Within GAM, PbCoS2 [P4/nmm, #129] (spins alternating (100) planes) (remark: doubtful) is found to have a magnetic moment per atom of 0.00 μB/atom.
Within LDA, Cs3TaS4 [I-42m, #121] is found to have a theoretical direct gap E_g,dir of 2.497 eV.
Within r²SCAN, Ti2InN [R3m, #160] (-4.5% biaxial strain in the (11-20) plane, other dimensions held) is found to have a DOS within ~0.2 eV of E_F of 0.500 states/eV per atom, a mean magnitude of the group velocity on the Fermi surface of 3.133 10⁵ m/s, a strain energy per atom of 77.92 meV/atom and a mean in-plane stress σ_∥ (positive = tensile) of -21.24 GPa.
Fe2PtB2 [P4/mbm, #127] was studied in PBEsol, where its elastic stiffness constant C11 equals 411.2 GPa, its elastic stiffness constant C12 equals 194.2 GPa, its elastic stiffness constant C13 equals 216.6 GPa, its elastic stiffness constant C33 equals 301.6 GPa, its elastic stiffness constant C44 equals 147.7 GPa and its ν_VRH equals 0.335.
Within HSE06, NaHSe [P21/m] (remark: without LO-TO splitting) is found to have an ω_max(Γ) of 2366 cm⁻¹.
In the lab, unstrained BaCd2P2 (P-3m1) shows a = 4.402 Å (powder, Guinier X-ray diffraction). BaCd2P2 [P-3m1, #164] (+1.5% biaxial strain in the (11-20) plane) was studied in r²SCAN, where its a-axis lattice constant equals 4.467 angstrom, its c lattice constant equals 7.715 angstrom, its density equals 5.346 g/cm³, its average nearest-neighbor distance ⟨d_NN⟩ equals 2.795 angstrom, its min. Cd–1NN distance equals 2.672 angstrom and its largest Cd–ligand distance in the first coordination shell equals 2.790 angstrom.
Within MS-PBEl, Ag2Al2S3Te [C2, #5] (+1.6% uniaxial strain along [001]) is found to have a strain energy per atom of 0.704 meV/atom and a uniaxial tensile stress (negative in compression) of 0.603 GPa.
Hf8Ni4As3P [Cm, #8] (+1.5% biaxial strain in the (001) plane) was studied in PBEsol, where its DOS within ~0.4 eV of E_F equals 0.690 states/eV per atom, its strain energy per atom equals 6.732 meV/atom and its mean in-plane stress σ_∥ (positive = tensile) equals 4.123 GPa.
FeNi2Ga [P4/mmm] (at 5 GPa) was studied in rVV10, where its DOS within ~0.2 eV of E_F equals 0.888 states/eV per atom, its mean magnitude of the group velocity on the Fermi surface equals 1.983 10⁵ m/s, its degree of spin polarisation around E_F equals -75.11 %, its highest spin moment of any atom equals 2.410 Bohr magnetons, its magnetocrystalline anisotropy energy (positive for an easy axis) equals 0.060 meV/atom and its uniaxial magnetocrystalline anisotropy constant K_u (positive for easy axis) equals 0.819 MJ/m³.
Hf2TeSeH2Br2 [Pm] was studied in r2SCAN+D3(BJ), where its strong-absorption onset (α = 10 μm⁻¹) equals 2.339 eV, its optical reflectance for 589 nm light equals 29.96 %, its real part of the complex refractive index at 589 nm equals 3.418, its Im(ñ) at 589 nm equals 0.034, its real part of the complex refractive index at 193 nm equals 2.077 and its Im(ñ) at 193 nm equals 1.633.
Within LAK, antiperovskite Sc3InN [Pm-3m] (at 1.5 GPa) is found to have a DOS within ~0.2 eV of E_F of 0.500 states/eV per atom.
LiScPb2O6 [P-31m, #162] was studied in PBEsol, where its ΔE_f equals -1.68 eV per atom.
V4Cu [Fmmm] (at 12 GPa) was studied in PBEsol, where its atomic volume equals 11.9 Å³/atom.
Within SOGGA11-X, TlCrF6 [R-3, #148] is found to have a magnetic moment per atom of 0.38 μB/atom.
W2CoPt9 [P4/mmm, #123] was studied in PET-OMat-S (machine-learned potential), where its bulk modulus equals 238 GPa.
Nb8Co [Fmmm, #69] (at 4 GPa) was studied in r2SCAN+rVV10, where its magnetic moment per atom equals 0.08 μB/atom.
In the lab, PbSnO3 (Fd-3m) at ambient pressure shows a volume of 15.39 Å³/atom (diffraction). Within HISS, pyrochlore PbSnO3 (at 2 GPa) is found to have an atomic volume of 14.4 Å³/atom.
Pb4Si7C [P3m1, #156] was studied in r²SCAN, where its DOS within ~0.4 eV of E_F equals 0.181 states/eV per atom.
Fe6Mg2SnPb3 [Imm2, #44] (at 9 GPa) was studied in HSEsol, where its magnetic moment per atom equals 1.25 μB/atom.
Within G0W0+BSE, Kr [P6_3/mmc, #194] is found to have an Im(ñ) at 193 nm of 0.000.
Within r2SCAN-L, CaInSn [P6_3/mmc, #194] (at 0.5 GPa) (remark: doubtful) is found to have a DOS within ~0.2 eV of E_F of 0.335 states/eV per atom.
Rh21B6Sn2 [Fm-3m, #225] was studied in MACE-MPA-0 (machine-learned potential), where its min. optical phonon freq. at Γ (imag. as negative) equals 49.80 cm⁻¹.
Within r²SCAN, InAlWO6 [P-31c, #163] (+2.4% biaxial strain in the (11-20) plane, other dimensions held) is found to have an average nearest-neighbor distance ⟨d_NN⟩ of 1.952 angstrom, a min. O–1NN distance of 1.907 angstrom and a largest O–ligand distance in the first coordination shell of 1.941 angstrom.
Pd5SnPb [P4/mmm, #123] was studied in r²SCAN, where its a-axis lattice constant equals 4.050 angstrom, its c lattice constant equals 7.651 angstrom, its density equals 11.35 g/cm³, its average nearest-neighbor distance ⟨d_NN⟩ equals 2.780 angstrom, its min. Pb–1NN distance equals 2.772 angstrom and its largest Pb–ligand distance in the first coordination shell equals 2.772 angstrom.
Within MACE-MPA-0 (machine-learned potential), AgGaSe2O8 [C2/m, #12] is found to have an atomic volume of 15.1 Å³/atom.
NbCoNi [Cmcm, #63] was studied in HISS, where its theoretical energy gap equals 0.00 eV.
Within MEAM (force field), FeCo4Ni2 [R3m] (-0.5% biaxial strain in the (0001) plane) is found to have an atomic volume of 11.1 Å³/atom.
ZnRhCo2C [P4/mmm, #123] was studied in SevenNet-0 (machine-learned potential) (remark: without LO-TO splitting), where its ω_max(Γ) equals 580 cm⁻¹.
Within r²SCAN, TaHfW2 [Fm-3m, #225] is found to have an elastic stiffness constant C44 of 72.24 GPa, a ν_VRH of 0.356, a speed of sound (longitudinal, polycrystalline) of 4.263 km s⁻¹, a transverse wave speed c_T in a polycrystalline solid of 2.014 km s⁻¹ and a Θ_D (elastic) of 260.0 K.
Co3AsO8 [R-3m, #166] was studied in r²SCAN (remark: doubtful: the average over energy may be far from the value at the Fermi level itself, and can even change the other way), where its DOS within ~0.4 eV of E_F equals 0.480 states/eV per atom.
Lu2GaSi2 [Immm] was studied in PET-OMat-S (machine-learned potential), where its bulk modulus equals 90 GPa.
C12H12N2Te2 [P-1] (+3% uniaxial strain along [001], other dimensions held) was studied in HSE06+D3(BJ), where its theoretical direct gap E_g,dir equals 2.154 eV and its m_h* (harmonic average over directions) equals 1.389 mₑ.